First-principles data

VP in Cmcm | PBEsol+DMFT | largest lasting magnetic moment of any d shell in the paramagnetic regime 0.231 μB | max. d-shell μ_inst 1.849 μB | quasiparticle mass renormalization 1.268
rhombohedral lanthanum gallate, +3.6% biaxial strain parallel to (0001), zero out-of-plane strain | PET-OMat-S (machine-learned potential) | E_strain 36.30 meV per atom | half-trace of the in-plane stress tensor (compression negative) 12.28 GPa
Ba2ZrPbO6 in I4/m | r²SCAN+rVV10 (remark: doubtful) | harmonic average of the effective mass of holes over crystal directions 1.851 m_0
Hg5Se2Te3 in No. 160, ε = +1.5% along [1-100], all other strain components zero | r2SCAN (remark: without LO-TO splitting) | highest optical phonon frequency at Γ 163 cm-1
Nb3K2CsO9 in No. 156 | HSE06 (remark: doubtful: it includes the strain energy of another functional's geometry) | excess enthalpy over a mechanical mixture of R3m KNbO3 and R3m CsNbO3 20.13 meV per atom
CrReB2 in No. 38 | PBEsol+DMFT | largest lasting magnetic moment of any d shell in the paramagnetic regime 0.413 μB | max. d-shell μ_inst 1.940 μB | quasiparticle mass renormalization 1.305
MoTiCAs in No. 187, constrained to the TiNbCAs lattice | HSE06 | computed VBM–CBM gap 0.00 eV
BiLaCaTe in No. 160 | r2SCAN | formation energy per atom -1.56 eV/atom
AuAg in Fd-3m | HSE06 (remark: doubtful: it includes the strain energy of another functional's geometry) | formation energy per atom -0.04 eV/atom [experiment: Ag0.5Au0.5 (alloy, Fm-3m): formation enthalpy -0.95 kcal/mol (solid solution)]
Ga2ZnCa in No. 63 | PBEsol | formation energy per atom -0.39 eV/atom
AlCuPtNi in No. 47, constrained to the AgPtCuAl lattice | OFR2 | DOS near E_F (about ±0.2 eV) 0.305 states/eV per atom | average Fermi velocity 4.025 10⁵ m/s | largest on-site spin moment 0.000 μB
LaHfNi2 in Amm2 | PBEsol | bulk modulus B 91 GPa
beta-silicon carbide, +4.5% biaxial strain parallel to (111), zero out-of-plane strain | MEAM (force field) | E_strain 65.65 meV per atom | half-trace of the in-plane stress tensor (compression negative) 20.56 GPa
TiNbCr4 in F-43m | HSE06 | volume 13.2 Å³/atom
RhSbSe in No. 198 | HISS | computed VBM–CBM gap 1.50 eV
Al3BP3As in No. 25 | PBEsol | volume 18.5 Å³/atom
Zn3Cd3MgTe7 in No. 160 | r2SCAN | CBM effective mass 0.12 m_0
Zn3Ba3AsP2H3 in No. 146 | MACE-MPA-0 (machine-learned potential) | G_Hill 32.15 GPa | isotropic Young's modulus in the Voigt–Reuss–Hill (VRH) scheme 79.67 GPa | C11 104.1 GPa | C12 40.49 GPa | C13 27.03 GPa | C33 72.01 GPa
Al2GaIn3N6 in No. 156 | rev-vdW-DF2 | volume 13.5 Å³/atom
PrScSi in I4/mmm | HSE06 | computed VBM–CBM gap 0.00 eV
SnPtS2SeTe in Cm | HSE06+D3(BJ) | excess enthalpy over a mechanical mixture of Cm Pt2S2SeTe and Cm Sn2S2SeTe -30.60 meV per atom
Cd2Zn2STeSe2 in Amm2 | Stillinger-Weber (force field) | volume 25.8 Å³/atom
In4AsSb3 in No. 25, +1% (001) biaxial strain | r2SCAN | E_strain 1.271 meV per atom | half-trace of the in-plane stress tensor (compression negative) 0.570 GPa
InN (indium nitride) in No. 216, +2% strain applied along the [110] axis | r2SCAN | volume 15.8 Å³/atom [experiment: unstrained InN (P63mc): volume 15.39 Å³/atom (diffraction)]